Simulation summary

| Compound | Space group | System | Functional | Result | experimental value |
|---|---|---|---|---|---|
| InAl2N3 | P3m1 | Sn substituting for In, 11.1% Sn | GGA-PBE | a-axis lattice constant 3.255 Å; lattice constant c 8.101 Å; average distance from the impurity site to the 4 nearest atoms 2.079 Å; ΔV/V (per-atom volumes) 0.287 % | - |
| La5Sb3 | P6_3/mcm | Pb-for-Sb substitution (Pb_Sb), 1/12 substitution | r²SCAN | a-axis lattice constant 9.598 Å; lattice constant c 6.694 Å; average distance from the impurity site to the 11 nearest atoms 3.545 Å; ΔV/V (per-atom volumes) 0.516 % | - |
| Au2Ti | I4/mmm | Nb-for-Ti substitution (Nb_Ti), 1/9 substitution | GGA-PBEsol | a-axis lattice constant 3.416 Å; lattice constant c 8.478 Å; average distance from the impurity site to the 10 nearest atoms 2.818 Å; ΔV/V (per-atom volumes) 0.467 % | - |
| MgZnO2 | R-3m | In substituting for Zn, under +1% of biaxial strain in the (0001) plane ({111} on the underlying cubic axes), 1 in 7 | GGA-PBE | a-axis lattice constant 3.072 Å; lattice constant c 15.09 Å; average distance from the impurity site to the 6 nearest atoms 2.229 Å; ΔV/V (per-atom volumes) 2.499 % | - |
| Ta2NbTi2C5 | C2/m | B-for-C substitution (B_C) (next to 1 Nb, 2 Ta and 3 Ti), 20% B-doped | GGA-PBE | a-axis lattice constant 10.45 Å; cell length b 3.149 Å; lattice constant c 7.714 Å; average distance from the impurity site to the 6 nearest atoms 2.248 Å; ΔV/V (per-atom volumes) 1.824 % | - |
| SnPtS4 | - | sheet | GGA-PBEsol | a-axis lattice constant 3.593 Å; cell length b 6.206 Å; average nearest-neighbor distance 2.411 Å; thickness between the outermost atoms 2.797 Å; mean Pt–neighbor distance (6 nearest neighbors) 2.384 Å | - |
| AgYF4 | R-3m | - | GGA-PBE | a-axis lattice constant 3.969 Å; lattice constant c 20.12 Å | - |
| Ta3WMo2 | Amm2 | Ag substituting for Mo (14-fold site), 25% Ag | r²SCAN | a-axis lattice constant 3.248 Å; cell length b 4.595 Å; lattice constant c 13.56 Å; average distance from the impurity site to the 14 nearest atoms 2.976 Å; ΔV/V (per-atom volumes) 0.758 % | - |
| BiAgBa | P6_3/mmc | - | r²SCAN | a-axis lattice constant 4.983 Å; lattice constant c 9.347 Å; mass density 7.503 g/cm³; average nearest-neighbor distance 3.154 Å; shortest interatomic distance 2.877 Å | a = 4.953, c = 9.146 Å |
| TiLiO2 | I4_1/amd | - | GGA-PBE | a-axis lattice constant 4.071 Å; lattice constant c 8.500 Å | - |
| NbTaS2Te2 | P-6m2 | Br-for-Te substitution (Br_Te), 12.5% Br-doped | PBE+D3(BJ) | a-axis lattice constant 3.387 Å; lattice constant c 13.09 Å; average distance from the impurity site to the 3 nearest atoms 2.646 Å; ΔV/V (per-atom volumes) 0.367 % | - |
| hcp aluminium | - | -2.4% biaxial strain in the (0001) plane | GGA-PBE | a-axis lattice constant 2.788 Å; lattice constant c 4.812 Å | - |
| palladium | Fm-3m | - | GGA-PBEsol | a-axis lattice constant 3.873 Å | a = 3.891 Å (fcc) |
| rutile hafnium dioxide | - | - | GGA-PBEsol | a-axis lattice constant 4.811 Å; lattice constant c 3.198 Å | - |
| SnGeSe4 | I-4 | under +1.5% of biaxial strain in the (001) plane | GGA-PBE | a-axis lattice constant 6.284 Å; lattice constant c 9.846 Å | - |
| boron monophosphide | Imm2 | -1.2% biaxial strain in the (110) plane | GGA-PBEsol | a-axis lattice constant 3.159 Å; cell length b 3.209 Å; lattice constant c 4.467 Å | - |